Calculated properties

[GGA-PBEsol] monoclinic RbTlCu4Cl4I2 (#6): calculated direct band gap = 2.286 eV
[r2SCAN+rVV10] 2H-MoTe2 (P63/mmc), -0.75% biaxial strain in the (11-20) plane: calculated direct band gap = 1.096 eV [experimental value: unstrained MoTe2 (P63/mmc): smallest direct gap = 1.06 eV (spectroscopic ellipsometry)]